When AlB2-type tantalum diboride is calculated with PBEsol, the density of electronic states g(E) within roughly 0.4 eV on either side of the Fermi level is 0.329 states/eV per atom, the isotropic shear modulus μ (Hill approximation) is 210.7 GPa, the Hill-averaged Young's modulus is 518.0 GPa, the C11 is 626.6 GPa, the C12 is 147.6 GPa and the C13 is 212.5 GPa. When it is measured, the shear modulus is 228 GPa (powder) and the Young's modulus is 550 GPa.
We ran LDA on Ta2WN3 [P3] and found that its density of electronic states g(E) within roughly 0.4 eV on either side of the Fermi level is 0.441 states/eV per atom.
When Cu₈In₃Sn [No. 160] is calculated with HSE03, the density of electronic states g(E) within roughly 0.4 eV on either side of the Fermi level is 0.203 states/eV per atom.
We ran PBEsol on TiCo₆Ge₆ [No. 191] (-2.25% strain applied along the [0001] axis) and found that its density of electronic states g(E) within roughly 0.4 eV on either side of the Fermi level is 0.728 states/eV per atom, its total energy per atom referenced to zero strain is 7.070 meV atom⁻¹ and its σ (uniaxial, tension positive) is -8.343 GPa.
We ran optPBE-vdW on Ru₄CoCu₃Al₈ [No. 38] and found that its density of electronic states g(E) within roughly 0.4 eV on either side of the Fermi level is 0.421 states/eV per atom.
We ran HSE06 on UAuSb₂ [No. 129] ((001) biaxial strain, ε = +2%) and found that its density of electronic states g(E) within roughly 0.4 eV on either side of the Fermi level is 0.468 states/eV per atom.
We ran WC on Ta2Nb4As3Bi3 [Cm] and found that its density of electronic states g(E) within roughly 0.4 eV on either side of the Fermi level is 0.443 states/eV per atom.
When Sc8Fe3RuPd4 [I4/mmm] (at 9 GPa) is calculated with PBEsol, the density of electronic states g(E) within roughly 0.4 eV on either side of the Fermi level is 0.396 states/eV per atom.
We ran HSE06 on ZrRuSi [No. 62] (-1.2% strain applied along the [001] axis) and found that its density of electronic states g(E) within roughly 0.4 eV on either side of the Fermi level is 0.256 states/eV per atom.
When RuIr₂Co [No. 47] (magnetic configuration: parallel) is calculated with PBEsol, the density of electronic states g(E) within roughly 0.4 eV on either side of the Fermi level is 1.127 states/eV per atom, the spin polarisation in the vicinity of the Fermi level is -11.55 % and the largest on-site spin moment is 1.022 μ_B.
When CoN2 [Pnnm] is calculated with r2SCAN, the density of electronic states g(E) within roughly 0.4 eV on either side of the Fermi level is 0.276 states/eV per atom, the spin polarisation in the vicinity of the Fermi level is -7.36 % and the largest on-site spin moment is 0.565 μ_B.
We ran PBEsol on Co₂NiIn₃ [No. 139] (ordered, space group I4/mmm, 56% unlike pairs) and found that its density of electronic states g(E) within roughly 0.4 eV on either side of the Fermi level is 0.719 states/eV per atom, its spin polarisation in the vicinity of the Fermi level is -16.07 %, its largest on-site spin moment is 0.664 μ_B and its energy relative to the P4/mmm ordering is 2.935 meV atom⁻¹.
When Cu₂InSeS₂ [No. 9] is calculated with PBEsol, the density of electronic states g(E) within roughly 0.4 eV on either side of the Fermi level is 0.453 states/eV per atom.
We ran r2SCAN+rVV10 on Ti7Ni6 [R-3m] (+1.5% biaxial strain in the (0001) plane) and found that its density of electronic states g(E) within roughly 0.4 eV on either side of the Fermi level is 1.177 states/eV per atom, its total energy per atom referenced to zero strain is 5.420 meV atom⁻¹ and its mean biaxial stress (tension positive) is 4.086 GPa.
When Mg₂MoSe₅ [No. 63] (pressure: 15 GPa) is calculated with LDA, the density of electronic states g(E) within roughly 0.4 eV on either side of the Fermi level is 0.497 states/eV per atom.
We ran r2SCAN+D3(BJ) on V2Sn3Se10 [P-3m1] (at 4 GPa) and found that its density of electronic states g(E) within roughly 0.4 eV on either side of the Fermi level is 0.372 states/eV per atom, its spin polarisation in the vicinity of the Fermi level is 72.89 % and its largest on-site spin moment is 1.567 μ_B.